Calculated properties

Zn5SSe4 (I-4m2, tetragonal) | WC | volume 22.3 Å³ per atom
fluorite-type Al2Cu (Fm-3m) | r²SCAN | near-Fermi-level density of states (DOS, window half-width ≈ 0.2 eV) 0.269 states/eV per atom | Fermi-surface average of v_F 11.88 10⁵ m/s | Voigt–Reuss–Hill shear modulus 63.73 GPa | isotropic Young's modulus in the Voigt–Reuss–Hill (VRH) scheme 159.4 GPa | elastic tensor component C11 179.2 GPa | elastic tensor component C12 70.35 GPa; vs experiment: Al2Cu (I4/mcm): shear modulus = 41.4 GPa (4.2 K, ultrasonic pulse-echo), Young's modulus = 110 GPa
InScAl2N4 (P3m1), +1% biaxial strain in the (10-10) plane | r²SCAN | effective mass of electrons 0.30 m_e
wurtzite HgTe | PBEsol | volume 34.6 Å³ per atom; vs experiment: HgTe (F-43m): volume = 33.70 Å³/atom (diffraction)